formula & space group & case & theory & calculated smallest valence-to-conduction band gap at the same k-point [eV] & measured \\
\hline
InS & Pnnm & - & RPBE & 1.861 & smallest direct gap = 2.45 eV (single crystal, 290 K, electroreflectance) \\
CaSnS$_2$ & R$\bar{3}$m & - & GW (G0W0 from PBE) & 1.849 & - \\
ScTaO$_4$ & I$\bar{4}$m2 & - & LDA & 2.976 & - \\
NaLi2F3 & Immm & at 6 GPa & GW (G0W0 from PBE) & 12.53 & - \\
Ag$_2$TaSbO$_6$ & R$\bar{3}$ & - & HSE06@PBE & 3.447 & - \\
ordered SnS$_{0.5}$Se$_{1.5}$ & P3m1 & under 6 GPa & HSE06 & 1.145 & - \\
ScN & Fm$\bar{3}$m & in the unit cell of InN & PBE & 1.069 & unstrained ScN (rock-salt, Fm-3m): smallest direct gap = 2.1 eV \\
WHfSi$_2$O$_8$ & Imm2 & biaxially strained by -1% in the (001) plane & GLLB-SC & 1.504 & - \\
ordered Si$_{0.5}$Ge$_{0.5}$O$_2$ & Cmmm & - & PW91 & 3.095 & - \\
ZrSi$_5$N$_8$ & Pm & - & GFN1-xTB (tight binding) & 1.600 & - \\
ScTlS2 & P63/mmc & +2.4% biaxial strain in the (10-10) plane, other dimensions held & HSE06 & 2.815 & - \\
BiSbS$_3$ & R3m & - & r²SCAN & 0.736 & - \\
ordered ZnSe$_{0.5}$Te$_{0.5}$ & P3m1 & sheared by +1.5% between the [1$\bar{1}$00] and [0001] axes & HSE06@PBE & 1.355 & unstrained ZnSe0.5Te0.5 (alloy, F-43m): band gap = 2.12 eV \\
NaAgS & I4/mmm & - & HSE06@PBE & 3.538 & - \\
kyawthuite (BiSbO$_4$) & - & - & PBEsol & 2.751 & - \\
ScIn2AlO6 & R3 & +2% uniaxial strain along [0001] & PBEsol & 2.580 & - \\